Computed values

Calculations on PdPtTe3 (R-3m) with r2SCAN, with a core hole yield a mean Te 3d5/2 BE (with core hole) of 572.88 eV and a range of Te 3d5/2 core-level binding energies across sites of 0.44 eV. Calculations on Cs2SnSb2 (Ibam) with r²SCAN yield a magnetic moment per atom of 0.0 μB per atom. With r²SCAN, we obtain for CaAuP (P6_3/mmc) a cell volume per atom of 21 A^3/atom. Measurements on CaAuP (P63/mmc) find a volume of 20.47 Å³/atom (diffraction). With rev-vdW-DF2, we obtain for Th2Se5 (P4_2/nmc) a cell volume per atom of 24 A^3/atom. Experimentally, Th2Se5 (Pbcn) has a volume of 24.07 Å³/atom (diffraction). With r²SCAN, we obtain for Cs2ZrSeCl4 (Immm) a computed energy band gap of 2.3 eV. With r²SCAN, we obtain for Sc3CSb (Pm-3m) a theoretical density of 4.84 g cm⁻³ and an electronic DOS g(EF) of 0.587 per eV per atom. With r2SCAN+rVV10, we obtain for Hf6CoTe2 (P-62m) (wavelength: 633, thickness: 10) a chroma C* of 2, a solar absorptance of a flat surface of 44 %, a daylight transmittance at a film thickness of 10 nm of 24 %, a hyperbolic bandwidth of 0.08 eV and a polarization contrast in reflectance at 633 nm of 3 points. Calculations on LiCaAs (Pnma) with r2SCAN, without spin-orbit coupling, averaged at 300 K yield an average effective mass of holes of 0.44 m0. With r²SCAN, we obtain for LaAl2C2 (P-3m1) a magnetic moment per atom of 0.0 μB per atom. Calculations on K4Lu3SbSe8 (R-3m) with r2SCAN+rVV10 yield a theoretical density of 5.37 g cm⁻³ and an atomisation energy per atom of 4.31 eV atom⁻¹. Calculations on thallium(I) perrhenate (P2_1) with r2SCAN, of the electrons alone, at long wavelengths yield an index of refraction of 1.820 and a linear birefringence of 0.010. With r²SCAN, we obtain for LiCrS2 (I4_1/amd) an electron effective mass m* of 0.29 m0.